Calculations on CoFeO(PO4) in C2/c (transition: Néel) with r²SCAN+rVV10 fit to orders, Monte Carlo yield a Néel temperature by the fit to orders of 384 K. With r²SCAN+U fit to orders, Monte Carlo, we obtain for NiCoF6 in C2/m a Néel temperature by the fit to orders of 186 K. With r²SCAN+U fit to orders, Monte Carlo, we obtain for CsMnCl4 in P2_1/c a Néel temperature by the fit to orders of 143 K. Experimentally, Cs3Fe2Cl9 (P63/mmc) has a Néel temperature of 5.4 K (roughly, by neutron diffraction, on a powder). Calculations on Cs3Fe2Cl9 in P-3m1 with r²SCAN+U+rVV10 fit to orders, Monte Carlo yield a Néel temperature by the fit to orders of 100 K. Calculations on Ni4MnO5 in I4/m with r²SCAN+U fit to orders, Monte Carlo yield a Néel temperature by the fit to orders of 316 K. Experimentally, FeCl3 (R-3) has a Néel temperature of 8.7 K (Mossbauer spectroscopy). Calculations on iron(III) chloride in R-3c (transition: Néel) with r²SCAN+U fit to orders, Monte Carlo yield a Néel temperature by the fit to orders of 334 K. With r²SCAN+U fit to orders, Monte Carlo, we obtain for RbCoO2 in Pna2_1 (transition: Néel) a Néel temperature by the fit to orders of 647 K. With r²SCAN fit to orders, Monte Carlo, we obtain for Sr3Cu2Cr2O5S2 in I4/mmm (transition: Néel) a Néel temperature by the fit to orders of 86 K. Calculations on Ba2CoF6 in I4/mmm with r²SCAN+U fit to orders, Monte Carlo yield a Néel temperature by the fit to orders of 57 K. As measured, MnF2 (P42/mnm) has a Néel temperature of 67 K (rutile). With r²SCAN+rVV10 fit to orders, Monte Carlo, we obtain for rutile manganese difluoride in P4_2/mnm (transition: Néel) a Néel temperature by the fit to orders of 101 K. In the lab, RbNiBr3 (P63/mmc) shows a Néel temperature of 23 K (magnetic susceptibility). Calculations on rubidium nickel tribromide in Pm-3m with r²SCAN+rVV10 fit to orders, Monte Carlo yield a Néel temperature by the fit to orders of 599 K. With r²SCAN+U fit to orders, Monte Carlo, we obtain for rubidium ferrite in P4_12_12 (transition: Néel) a Néel temperature by the fit to orders of 820 K. With r²SCAN fit to orders, Monte Carlo, we obtain for BaMnZnP2 in P4_2/mmc (transition: Néel) a Néel temperature by the fit to orders of 636 K. Experimentally, Mn2F5 (phase not stated) has a Néel temperature of 54 K (magnetic measurements). Calculations on Mn2F5 in Pc with r²SCAN+U fit to orders, Monte Carlo yield a Néel temperature by the fit to orders of 180 K. With r²SCAN+U fit to orders, Monte Carlo, we obtain for Ba6FeO7 in Immm (transition: Néel) a Néel temperature by the fit to orders of 99 K. Calculations on CaVHO2 in I4/mcm (transition: Néel) with r²SCAN fit to orders, Monte Carlo yield a Néel temperature by the fit to orders of 499 K.